First-principles data

DFT (PBE) run on CdMn3Te4 [P-3m1], at 4.5 GPa finished: relative volume change = -7.849 %
PBE+D3(BJ) run on RuS2 [P63/mmc, no. 194] finished: average volume per atom = 17.1 Å^3/atom; vs experiment: RuS2 (Pa-3): volume = 14.72 Å³/atom (diffraction)
revPBE run on FeNi3 [C2/m, no. 12], biaxially strained by +1% in the (001) plane finished: magnetic moment = 1.19 Bohr magnetons per atom; vs experiment: unstrained FeNi3 (Cu3Au type, Pm-3m): saturation moment per atom = 1.2 μB (0 K, ordered state)
PET-OMat-S+D3(BJ) (machine-learned potential) run on PbMnI4 [R-3m], +1% biaxial strain in the (0001) plane, other dimensions held finished: E(ε) − E(0) = 1.068 meV atom⁻¹, ⟨σ_∥⟩ (tension positive) = 0.454 GPa
DFT (PBEsol) run on PbSe, atomically thin sheet, uniaxial ΔL/L_0 = +0.5% along the in-plane direction orthogonal to a shortest lattice vector finished: average nearest-neighbor distance = 2.794 Å, vertical height h between the lowest and highest atoms = 2.851 Å, distance from selenium to the closest atom in its first coordination shell = 2.794 Å, longest Se–neighbour distance in the first coordination sphere = 3.062 Å, lateral strain ε_lat (in-plane) = -0.293 %
PET-OMAD-S (machine-learned potential) run on TiAlC2 [P4/mmm] finished: lowest zone-center optical phonon frequency (negative if imaginary) = 146.5 1/cm
rev-vdW-DF2 run on HfSnSe2Te2 [Pm], +2.4% biaxial strain in the (100) plane, other dimensions held (remark: doubtful) finished: average DOS within approximately ±0.2 eV of the Fermi level = 0.351 states/eV per atom
r2SCAN meta-GGA run on SnZnAu2Te4 [I-42m, no. 121], [110]–[001] shear strain: +1.12% (remark: doubtful: it includes the strain energy of another functional's geometry) finished: E(ε) − E(0) = 0.303 meV atom⁻¹
r2SCAN+rVV10 run on Mo3ReSe8 [Imm2, no. 44] finished: average volume per atom = 20.7 Å^3/atom
PET-MAD-S 1.6 (machine-learned potential) run on SnHf3Se8 [C2/m, no. 12] finished: average volume per atom = 25.4 Å^3/atom
rev-vdW-DF2 run on Mn2AsCl [P4mm, no. 99] (remark: not the ground state) finished: average volume per atom = 17.6 Å^3/atom
GFN1-xTB (tight binding) run on TaSi5C6 [P3m1, no. 156] (remark: doubtful: the cell is unstable against strain in DFT) finished: compression modulus = 188 GPa